Computed values

Crystal  Space group  System  Theory  Remark  Result  experiment
BeZnO₂  I4̄2d  -  RPA@r2SCAN  doubtful: it includes the strain energy of another functional's geometry  formation energy -2.36 eV per atom  -
Ti2Si2MoC5  P3m1  P3m1 order with 25% unlike pairs  r2SCAN  -  density of states within about 0.4 eV of the Fermi level 0.304 states/eV per atom  -
In₃N₂P  Cmc2₁  -  PET-OMAD-S (machine-learned potential)  -  volume 18.2 Å³ per atom  -
CS₂  P6₃/mmc  at 1.5 gigapascals  r2SCAN+D4  -  computed band gap 0.00 eV  -
Fe₂Cr₃O₁₂  P2₁/c  -  PBEsol  not the ground state  computed band gap 0.26 eV  -
gamma-GaSe  -  at 3 gigapascals  r2SCAN+rVV10  -  volume 22.8 Å³ per atom  GaSe (P63/mmc) at ambient pressure: volume = 24.13 Å³/atom (diffraction)
Al₂PbZrO₆  R3  R3-ordered, unlike-pair fraction 23%  PBEsol  -  volume 11.2 Å³ per atom  -
Ba4Ni  Fdd2  -  GAM  -  volume 54.7 Å³ per atom  -
NaNbWO₆  P4̄2₁m  -  r2SCAN  -  onset of strong absorption (10 per μm) 3.538 eV; reflectance at 589 nm 17.42 %; refractive index at 589 nm 2.433; extinction coefficient at 589 nm 0.000; refractive index at 193 nm 1.322; extinction coefficient at 193 nm 0.955  -
ZrPtGe₂  P4/nmm  -  MACE-MPA-0 (machine-learned potential)  -  volume 17.7 Å³ per atom  -
MgZn₆S₆Se  R3m  at 0.5 gigapascals  SG4  -  hole mass (harmonic mean over directions) 0.420 m_e  -
Hf₃CoBi  P2₁/m  -  PBEsol  -  lowest optical phonon at the zone centre (negative if imaginary) 49.26 cm⁻¹  -
Ge₃SnSeTe₃  R3m  -  r2SCAN  -  volume 28.1 Å³ per atom  -
NiIr₂Ge₂  P4/mbm  at 5 gigapascals  PBEsol  -  computed band gap 0.00 eV  -
W₄S₃Se₅  Pm  +1.6% biaxial strain parallel to (001)  GFN1-xTB (tight binding)  -  computed smallest direct gap 1.627 eV  -
Au₂AgPd₂Zn₂  C2/m  -  TM  -  computed band gap 0.00 eV  -